Simulation summary

Within r²SCAN+rVV10, Na2WTcO6 (P21/m, No. 11) is found to have a volume of 11.1 Å³ per atom. Within DFT (r2SCAN), Ra9Pr4W11O48 (P1, No. 1) is found to have a volume of 17.0 Å³ per atom. Within hybrid DFT (HSE06), SrCu2ZnO4 (P4/mmm, No. 123) is found to have a volume of 13.6 Å³ per atom. Li6TeO6 (R-3) was studied in DFT-PBE, where its volume equals 10.6 Å³ per atom. As measured, it has a volume of 9.69 Å³/atom (diffraction). Within r²SCAN+rVV10, thorium nitride iodide (ThNI) (Pmmn, No. 59) is found to have a volume of 30.1 Å³ per atom. Within DFT (r2SCAN), Bi2O2(SeO3) (Cc) is found to have a volume of 14.6 Å³ per atom. When Bi2O2(SeO3) (Aem2) is measured, the volume is 15.91 Å³/atom (293 K, diffraction). V4GeSiC2 (P-6m2, No. 187) was studied in DFT (r2SCAN), where its volume equals 11.5 Å³ per atom. Within r²SCANh, LuBiO3 (P4/nmm, No. 129) is found to have a volume of 15.5 Å³ per atom. Within DFT-PBE, LiLaPtSn (P63mc) is found to have a volume of 22.5 Å³ per atom. Within DFT (r2SCAN), Nb4MnB5 (Cmcm, No. 63) is found to have a volume of 10.9 Å³ per atom. Cu5Fe2Cr3O10 (C2/m, No. 12) was studied in hybrid DFT (HSE06), where its volume equals 11.1 Å³ per atom. β1-Mg3In was studied in DFT (r2SCAN), where its volume equals 22.2 Å³ per atom. Within DFT (r2SCAN), Fe4As (R-3m) is found to have a volume of 12.2 Å³ per atom. Within hybrid DFT (HSE06), WMoO6 (R3m, No. 160) is found to have a volume of 14.0 Å³ per atom. Within r²SCANh, Li15Sb2As3 (Cmcm, No. 63) is found to have a volume of 17.4 Å³ per atom. RbLuCdF6 (P-3) was studied in DFT-PBEsol, where its volume equals 14.3 Å³ per atom. Li2SrMg(PO4)2 (P-3, No. 147) was studied in DFT (r2SCAN), where its volume equals 10.6 Å³ per atom. EuCo2Si2 (I4/mmm, No. 139) was studied in DFT (r2SCAN), where its volume equals 15.3 Å³ per atom. LiBaN (P42/mmc, No. 131) was studied in DFT (r2SCAN), where its volume equals 20.6 Å³ per atom. Within DFT (r2SCAN), NaCuMnTe2 (Fdd2, No. 43) is found to have a volume of 27.0 Å³ per atom. Th2SnN2Br (I4/mmm, No. 139) was studied in DFT (r2SCAN), where its volume equals 22.7 Å³ per atom. Within DFT-PBE, AuBe (Pm-3m, No. 221) is found to have a volume of 13.0 Å³ per atom. Experiment gives AuBe (P213) a volume of 12.71 Å³/atom (diffraction). Within DFT-PBE, LaMgIrSi2 (P4/nmm, No. 129) is found to have a volume of 19.3 Å³ per atom. Within DFT (r2SCAN), LiIrS2 (R-3m) is found to have a volume of 16.1 Å³ per atom. CsLiZnCl4 (I-4) was studied in r²SCANh, where its volume equals 32.0 Å³ per atom. Within r²SCAN+rVV10, PdBrCl (I-4, No. 82) is found to have a volume of 23.7 Å³ per atom. BaPdAs (P-6m2, No. 187) was studied in DFT (r2SCAN), where its volume equals 26.2 Å³ per atom. Within DFT (r2SCAN), uranium trioxide (UO3) (Cmmm, No. 65) is found to have a volume of 19.5 Å³ per atom. When UO3 (Pm-3m) is measured, the volume is 18.06 Å³/atom (diffraction). Within r²SCAN+U, Cs2CdMnCl6 (P4/mmm, No. 123) is found to have a volume of 28.0 Å³ per atom. Within DFT-PBE, W6Co7 (R-3m, No. 166) is found to have a volume of 12.8 Å³ per atom. Within HSEsol, Ba2AgP (Fm-3m, No. 225) is found to have a volume of 30.0 Å³ per atom. ZnZr(BO3)2 (R-3) was studied in DFT (r2SCAN), where its volume equals 9.9 Å³ per atom.